{"formula": "Y2B3C5", "sg": "Amm2", "xc": "DFT-PBE", "formation energy per atom [eV/atom]": -0.26}
{"formula": "Hg2ZnWO6", "sg": "R-3", "xc": "DFT-r2SCAN", "magnetization M [μB/atom]": 0.00}
{"formula": "Ta3BN", "sg": "Pnma", "xc": "DFT-PBE", "computed energy gap [eV]": 0.00}
{"formula": "lithium metaborate (LiBO2)", "sg": "Cmc21", "xc": "DFT-PBEsol", "atomic volume [Å^3/atom]": 9.6, "experiment": "LiBO2 (P21/c): volume = 9.26 Å³/atom (diffraction)"}
{"formula": "Mn-Rh-Ir compound Mn3RhIr4", "sg": "Cmmm", "xc": "DFT-r2SCAN", "density ρ [g/cm³]": 15.71, "decomposition energy (negative if stable) [meV/atom]": 34, "cohesive energy per atom [eV/atom]": 5.78, "total DOS at the Fermi energy [per eV per atom]": 0.82}
{"formula": "europium platinum boride (EuPt4B)", "sg": "P6/mmm", "xc": "DFT-r2SCAN", "formation energy per atom [eV/atom]": -0.76}
{"formula": "(C2H6O)2(Br2)", "sg": "C2/m", "xc": "r2SCAN+D4", "computed smallest direct band-gap energy E_g,dir [eV]": 2.83}
{"formula": "TlBaBiSnTe5", "sg": "Cmc21", "xc": "r2SCAN+rVV10", "bulk modulus B [GPa]": 26}